formula & space group & system & functional & remark & theoretical E_g [eV] & experiment \\
\hline
beta-InSe & #194 & P = 0.5 GPa & GW (G₀W₀@r2SCAN) & - & 1.4 & InSe (P63/mmc) at ambient pressure: band gap = 1.34 eV (single crystal, 17 K, optical absorption edge) \\
CuMnYAs2 & #119 & - & HSE & not the ground state & 0.0 & - \\